Simulation summary

According to LDA, a boron substitutional on nitrogen in Hf2Mo2CN [Cmmm] (1/4 substitution) has a density of electronic states g(E) within roughly 0.4 eV on either side of the Fermi level of 0.602 states/eV per atom.
According to PBEsol, the (110) face of bcc iron [Im-3m] (film thickness 9.8 Å) has an avg. NN distance rNN of 2.406 Å, a slab thickness between the outermost nuclei of 7.859 Å and a shortest interatomic distance of 2.405 Å.
According to RPBE+U, an ultrathin sheet of Cr2ICl2Br3 (remark: doubtful) has an effective mass of electrons of 4.38 m_0.
At the PET-MAD-S 1.6 (machine-learned potential) level, Rb4PdPtCl8 [I4/mmm] shows a ΔEf of -1.63 eV per atom.
At the rev-vdW-DF2 level, an ultrathin sheet of boron phosphide [Fmm2] (N = 3 layers) shows a cleaving energy of 0.31 J/m².
At the r2SCAN level, a neutral Si vacancy (13-fold site) in Ru5Si3 [Pbam] (32-atom cell, Si-rich) shows an energy of formation of 3.54 eV.
At the PET-OMAD-S (machine-learned potential) level, Zr3WRu2Si3 [Amm2] shows a lowest zone-centre optic mode frequency (negative when imaginary) of 122.6 1/cm.
At the PBE+D3 level, the (11-20) face of LaAgO2 [R-3m] (film thickness 5.7 Å) shows an electron affinity χ of 1.65 eV.
At the PET-OMAD-S (machine-learned potential) level, a neutral nitrogen vacancy defect in HfTaN2 [P-6m2] (36-atom supercell, elemental reference states) shows an energy of formation of 2.75 eV.
At the PBEsol level, an antimony substitutional on tellurium (site 1 of 3) in ordered ZnSe0.5Te0.5 [Pm] (1/6 substitution) shows an a of 7.211 Å, a unit cell dimension b of 4.083 Å, a lattice parameter c of 10.20 Å, a doped-site bond distance d_avg, averaged over the 4 nearest neighbours of 2.574 Å and a change in cell volume per atom of -0.235 %.
At the PBE level, the (001) face of Ta2WSi6 [C222] (film thickness 13.1 Å) shows a density of electronic states g(E) within roughly 0.2 eV on either side of the Fermi level of 0.583 states/eV per atom.
At the PBE level, IrCo3 [P-6m2] shows an a of 2.614 Å, a lattice parameter c of 8.184 Å, a density of 12.65 g/cm3, an avg. NN distance rNN of 2.503 Å and a mean Ir–neighbor distance (12 nearest neighbors) of 2.617 Å.
According to SCAN, a (001) thin film of TiAl4 (thickness ≈ 10 Å, indexed as {310} in the underlying cubic cell) has a WF of 3.80 eV.
At the r2SCAN level, the (110) face of HfTaB2 [P4/mmm] (film thickness 4.7 Å) shows an avg. NN distance rNN of 2.286 Å, a slab thickness between the outermost nuclei of 2.594 Å and a shortest interatomic distance of 2.224 Å.
According to PBEsol, the (10-10) face of ordered Sc0.5Al0.5N [R-3m] (film thickness 3.5 Å) has a calculated smallest valence-to-conduction band gap at the same k-point of 1.855 eV.
According to Stillinger-Weber (force field), zinc-blende mercury selenide has a cell volume per atom of 28.2 Å3/atom. Measurements on HgSe (F-43m) find a volume of 27.98 Å³/atom (diffraction).
According to PBE, the (11-20) face of SrIn2P2 [P63/mmc] (film thickness 8.3 Å) has an electron affinity χ of 3.21 eV.
At the r2SCAN level, ordered Na0.25Li0.75F [Pm-3m] shows a calculated energy gap of 8.95 eV.
At the PBE level, In2GaP3 [Cmc21] shows a K0 of 65 GPa.
At the LDA level, ordered TiSi0.5Ge0.5 [P2/m] shows a density of electronic states g(E) within roughly 0.4 eV on either side of the Fermi level of 0.659 states/eV per atom.
According to PET-OMat-S (machine-learned potential), NiCuSe2S2 [P2/m] (remark: without LO-TO splitting) has a highest optical phonon frequency at Γ of 393 1/cm.
According to PBE0+D4, IGZO [R3m] has a calculated energy gap of 3.48 eV. Experimentally, InGaZnO4 (R-3m) has a band gap of 3.5 eV (single crystal).
According to SevenNet-l3i5 (machine-learned potential), an oxygen substitutional on nitrogen in indium nitride [F-43m] (1/16 substitution) has a ΔE_sub of -2.74 eV.
At the optB86b-vdW level, the (110) surface of zinc-blende SiGe [F-43m] (21.8 Å film, hydrogen-capped) shows an ionization potential of 4.58 eV.